## PZT 50/50 (Pmm2), under an applied pressure of 15 GPa
PET-OMat-S (machine-learned potential) results
atomic volume: 12.7 Å³/atom

## sulphur (P3121)
PBE+D3(BJ) results
atomic volume: 23.8 Å³/atom
experiment: S (Fddd): volume = 25.32 Å³/atom (diffraction)

## Zn6S5Se (P-4m2), under uniaxial strain of +4.5% in the [110] direction
PBEsol results
atomic volume: 19.9 Å³/atom

## CdMnSe2 (R-3m), -2.4% biaxial strain in the (0001) plane
MACE-MPA-0 (machine-learned potential) results
atomic volume: 21.6 Å³/atom

## Al2W3Ti3C4 (P-3m1)
PBE results
atomic volume: 12.4 Å³/atom

## AlSc2Y3N6 (P3m1)
PBE results
atomic volume: 12.6 Å³/atom

## MgCdZnSe3 (P3m1)
MACE-MPA-0 (machine-learned potential) results
atomic volume: 21.3 Å³/atom

## Ta3MnLi2O8 (R3m)
PBEsol results
atomic volume: 11.3 Å³/atom